Simulation summary

- Ni3Si (space group Pm-3m), Au substituting for Si, 1 in 8: r2SCAN substitution energy 3.0 eV
- Rh2Pt3 (space group I4/mmm): r2SCAN volume 15 Å³ per atom
- CdAl4AsP3S (space group Pm): HSE06 calculated band gap 2.2 eV
- Ti5WGe2Si2 (space group Cmmm): r2SCAN+SOC volume 15 Å³ per atom
- Cd3Zn2Te5 (space group Cm), (010) surface, 8.9 Å film: PBEsol calculated smallest direct gap 1.566 eV [measured: Zn0.40Cd0.60Te (alloy, F-43m): band gap 1.84 eV (film, 4.5 K, exciton photoluminescence plus binding energy)]
- 1T-platinum diselenide (space group P-3m1): rev-vdW-DF2 density of states within about 0.4 eV of the Fermi level 0.291 states/eV per atom
- C15 ScIr2 (space group Fd-3m), Y_Sc defect, 1 in 8: r2SCAN lattice constant a 7.396 Å, mean distance from the doped site to its 16 nearest neighbours 3.134 Å, change in volume per atom 0.960 %
- rutile tungsten dioxide: r2SCAN+SOC volume 11 Å³ per atom [measured: WO2 (P21/c): volume 11.09 Å³/atom (diffraction)]
- CuMnTe2 (space group P-4m2), Cu_i^{×} defect, 32-atom cell: PBEsol density of states within about 0.4 eV of the Fermi level 0.384 states/eV per atom, spin polarisation near the Fermi level 72.13 %, net spin moment of the cell 33 μB, largest spin moment on one atom 3.937 μB
- Ni4Ga3Ge (space group R3), N_i^{×} defect, 32-atom cell: r2SCAN density of states within about 0.4 eV of the Fermi level 0.312 states/eV per atom
- MnZnCr4S8 (space group I-4m2): r2SCAN50 calculated widest gap near the Fermi level 4.834 eV, calculated gap between filled and empty levels 4.834 eV, largest spin moment on one atom 4.558 μB
- indium(I) sulfide (space group R-3m), Vac_In^{×} defect (3-fold site), 24-atom cell, In-rich: vdW-DF3-opt1 (remark: doubtful: it includes the strain energy of another functional's geometry) defect formation energy 0.1 eV